{"formula": "Nb6AsP5", "sg": "Imm2", "case": "(010) surface, 10.1 Å film", "xc": "GGA-PBEsol", "work function [eV]": 4.62}
{"formula": "zirconium nitride chloride", "sg": "R-3m", "observed": "a = 3.605, c = 27.672 Å (single crystal, single-crystal X-ray diffraction)", "xc": "PBE+D3(BJ)", "lattice constant a [Å]": 3.602, "lattice constant c [Å]": 27.53, "density [g/cm³]": 4.532, "mean distance to the nearest neighbour [Å]": 2.335, "mean spacing of the layers [Å]": 9.176}
{"formula": "titanium monoxide", "sg": "P-6m2", "case": "(11-20) facet, 4.2 Å thick layer", "observed": "TiO (phase not stated): work function 4.7 eV (photoemission spectroscopy)", "xc": "LDA", "work function [eV]": 3.09}
{"formula": "ScSbSeTe2", "sg": "R3m", "case": "Te-site Cl (next to 3 Sc), dopant: Cl, 25%", "xc": "LDA", "density of states within about 0.4 eV of the Fermi level [states/eV per atom]": 0.447}
{"formula": "C15 Laves phase BaPd2", "sg": "Fd-3m", "case": "Pd-site Pt, 1 out of 16", "xc": "GGA-PBEsol", "density of states within about 0.4 eV of the Fermi level [states/eV per atom]": 0.309}
{"formula": "3R-tungsten disulphide", "sg": "R3m", "case": "2D slab, 2-layer", "xc": "PBE+D3(BJ)", "remark": "doubtful", "electron affinity [eV]": 3.81}
{"formula": "Cd2ZnS2Se", "sg": "Imm2", "case": "(0 1 0) facet, 6.1 Å thick layer", "xc": "PBEsol+D3(BJ)", "electron affinity [eV]": 3.89}
{"formula": "Ge3Sn2SiN8", "sg": "Pm", "xc": "GGA-PBE", "density [g/cm³]": 5.154, "mean distance to the nearest neighbour [Å]": 1.848, "lattice constant a [Å]": 8.253, "lattice constant b [Å]": 3.183, "lattice constant c [Å]": 8.334, "β of the conventional cell [°]": 118.8}
{"formula": "CoCu", "sg": "P-6m2", "case": "(11-20) facet, 7.4 Å thick layer", "xc": "LDA", "work function [eV]": 4.59}
{"formula": "TiSiN2S", "sg": "Cm", "xc": "GGA-PBE", "density [g/cm³]": 3.080, "mean distance to the nearest neighbour [Å]": 1.859, "lattice constant a [Å]": 5.307, "lattice constant b [Å]": 10.81, "lattice constant c [Å]": 5.164, "β of the conventional cell [°]": 98.01}
{"formula": "Nb8CN7", "sg": "P-3m1", "case": "neutral B interstitial, 32-atom supercell, referenced to the pure elements", "xc": "GGA-PBE", "formation energy [eV]": 5.25}
{"formula": "Al2PAs", "sg": "R3m", "case": "neutral P vacancy, biaxial ε∥ = +1.2% in (0001) ({111} in cubic indices), 28 atoms/cell, μi from the pure elements", "xc": "GGA-PBEsol", "formation energy [eV]": 4.23}
{"formula": "HfZrN2I2", "sg": "R3m", "xc": "PBE+D3(BJ)", "lowest optical phonon at the zone centre (negative if imaginary) [cm⁻¹]": 64.06}
{"formula": "NbWSe4", "sg": "P-6m2", "case": "Se-site Bi (next to 3 Nb), dopant: Bi, 25%", "xc": "LAK", "density of states within about 0.4 eV of the Fermi level [states/eV per atom]": 0.202}
{"formula": "sodium cuprate(III)", "sg": "C2/m", "case": "(1 0 0) facet, 8.6 Å thick layer", "xc": "GGA-PBE", "surface energy [J/m²]": 0.23}
{"formula": "zirconium oxide", "case": "thin (100)-oriented layer, around 9 angstroms thick, outermost zirconium swapped out for titanium", "xc": "GGA-PBE", "mean distance to the nearest neighbour [Å]": 1.977, "height between the outermost atoms [Å]": 7.198, "distance from a replaced site to the nearest atom of the rest of the film [Å]": 1.863}